DFT results

rVV10 gives tetragonal CdFPPb (space group P4/nmm) a volume of 21 Å3/atom. PBE predicts that orthorhombic tantalum pentoxide (space group Pbam) (remark: doubtful: it includes the strain energy of another functional's geometry) has an E − E(I4/mmm) of -54.63 meV/atom. When CsAu (Pm-3m) is measured, a = 4.262 Å (diffraction) and the density is 7.065 g/cm³ (CsCl type). LDA predicts that CsAu (space group Pm-3m) has an a-axis lattice constant of 4.056 Å, a D$_{calc}$ of 8.209 g/cm³, a mean nearest-neighbour distance of 3.513 Å, a shortest Au–X distance (X in the first shell) of 3.513 Å and a longest Au bond length in the first coordination shell of 3.513 Å. GW (G0W0 from PBE) predicts that Li2BiNbO6 (space group R3) has a computed band gap of 2.7 eV. HSE06 predicts that 1T-hafnium disulfide (biaxially strained by +1.5% in the (0001) plane) has a computed min. direct gap of 2.647 eV. PBE gives trigonal C$_4$Si$_3$Ti (space group P3m1) a volume of 11 Å3/atom. PBE gives tetragonal O$_6$PbTi$_2$Zr (space group P4/mmm) a net magnetization of 0.1 Bohr magnetons per atom. Measurements on BaTiO3 (P4mm) find a volume of 12.85 Å³/atom (diffraction). SevenNet-l3i5+D3(BJ) (machine-learned potential) predicts that tetragonal barium titanate (space group P4mm) has a volume of 13 Å3/atom. PET-OMAD-S (machine-learned potential) predicts that trigonal PtSSe$_3$Sn (space group P3m1) (remark: doubtful: it includes the strain energy of another functional's geometry) has a formation energy per atom of -0.4 eV atom⁻¹. As measured, unstrained InN (P63mc) has a volume of 15.39 Å³/atom (diffraction). GFN1-xTB (tight binding) predicts that wurtzite indium nitride (under uniaxial strain of +0.75% in the [1$\bar{1}$00] direction) has a volume of 17 Å3/atom. PET-OMat-S (machine-learned potential) gives K2Mg3Ga3 (space group R3m) a volume of 24 Å3/atom. PET-OMat-S (machine-learned potential) predicts that rhombohedral In$_3$O$_6$Sc (space group R3) (biaxially strained by -1.5% in the (0001) plane) has a strain energy per atom of 5.379 meV/atom and a direction-averaged in-plane stress σ$_{ip}$ (positive for tension) of -4.471 GPa.